We ran WC on tetragonal gallium sesquitelluride (I4₁md) and found that its volume per atom is 34.5 Å^3/atom.

When HgMgZn2SeTe3 (Pm) is calculated with GGA-PBEsol, the volume per atom is 29.2 Å^3/atom.

Experiment gives unstrained NiO (Fm-3m) a volume of 9.11 Å³/atom (diffraction). When NiO (R-3m) (-0.75% uniaxial strain along [11-20]) is calculated with r²SCAN, the volume per atom is 9.0 Å^3/atom.

In experiments on Li2BaMg2Ge2 (R-3m), the volume is 22.88 Å³/atom (298 K, diffraction). We ran GGA-PBEsol on rhombohedral Li₂BaMg₂Ge₂ (R3̄m) and found that its volume per atom is 22.3 Å^3/atom.

When KAlO2 (Pbca) is measured, the volume is 14.35 Å³/atom (diffraction). We ran SevenNet-l3i5 (machine-learned potential) on hexagonal potassium metaaluminate (P6₃/mmc) and found that its volume per atom is 11.5 Å^3/atom.

We ran PET-OMat-S+D3(BJ) (machine-learned potential) on triclinic Lu₂IClBr₄ (P1) and found that its volume per atom is 33.8 Å^3/atom.

When orthorhombic HgSnSe (Cmme) is calculated with r²SCAN, the volume per atom is 27.6 Å^3/atom.

Experiment gives In2Te3 (F-43m) a volume of 35.18 Å³/atom (diffraction). We ran vdW-DF on monoclinic indium sesquitelluride (P2₁/m) and found that its volume per atom is 39.5 Å^3/atom.

We ran r²SCAN+SOC on tetragonal ScMg₆Y (P4/mmm) and found that its volume per atom is 24.1 Å^3/atom.

We ran GGA-PBEsol on trigonal Sn₂GeSi₅ (P3m1) (+0.8% biaxial strain parallel to (0001)) and found that its volume per atom is 24.0 Å^3/atom.

When tetragonal YCo₂Ge₂ (I4/mmm) is calculated with r²SCAN, the volume per atom is 15.5 Å^3/atom.

We ran r²SCAN on Y4InAl2N7 (R3m) and found that its volume per atom is 12.5 Å^3/atom.

We ran DFT-LDA on tetragonal MgZnTe₂ (I4̄2d) and found that its volume per atom is 30.1 Å^3/atom.

When RuPd5 (P-62m) (-1.5% uniaxial strain along [11-20]) is calculated with r²SCAN+rVV10, the volume per atom is 14.4 Å^3/atom.

As measured, unstrained BiO2 (C2/c) has a volume of 13.98 Å³/atom (diffraction). When monoclinic dibismuth tetroxide (C2/c) (+3% axial strain in the [001] direction) is calculated with DFT-LDA, the volume per atom is 14.1 Å^3/atom.

We ran r²SCAN-L on rhombohedral Hf₂NbC₂ (R3̄m) and found that its volume per atom is 14.2 Å^3/atom.